DFT results

| Crystal | Symmetry | System | Method | Result | experiment |
|---|---|---|---|---|---|
| hexagonal Cs₂Pt | P6₃/mmc | - | r²SCAN+rVV10 | formation energy -0.1 eV/atom | - |
| Pd3Sb | Fm-3m | - | r²SCAN | density 11.26 g/cm³; energy above competing phases 57 meV/atom; cohesive energy 4.08 eV/atom; states at Fermi level 0.44 per eV per atom | - |
| orthorhombic CrNi₂B₄ | Immm | - | r²SCAN | formation energy -0.3 eV/atom | - |
| monoclinic Na₂Mo₃Te₃O₁₆ | C2 | - | r²SCANh | calculated least direct gap 3.69 eV; calculated band gap with spin-orbit coupling 3.58 eV; density 4.80 g/cm³; energy above competing phases 9 meV/atom | band gap = 2.95 eV |
| monoclinic Li₄As₂O₇ | C2 | - | PBE | net magnetic moment 0.0 μB/atom | - |
| tetragonal ThAu₂Si₂ | I4/mmm | treated as non-magnetic | PBE | formation energy -0.6 eV/atom | - |
| C14 Laves phase KAu2 | P63/mmc | - | r²SCAN | shear modulus 24 GPa; Young's modulus 64 GPa | - |
| orthorhombic NaClO₄ | - | - | r²SCAN | bulk modulus 26 GPa | - |
| InTiO3 | P-31m | - | HSE06 | net magnetic moment 0.0 μB/atom | - |
| triclinic HgPt₂I₆ | P1̄ | - | r²SCAN+rVV10 | density 7.07 g/cm³; energy above competing phases 37 meV/atom; cohesive energy 2.60 eV/atom | - |
| K2Na2OCl2 | I4/mmm | - | HSE06 | calculated band gap 3.5 eV | - |
| tetragonal Cs₂PdI₄ | P4/mmm | - | r²SCAN+rVV10 | net magnetic moment 0.0 μB/atom | - |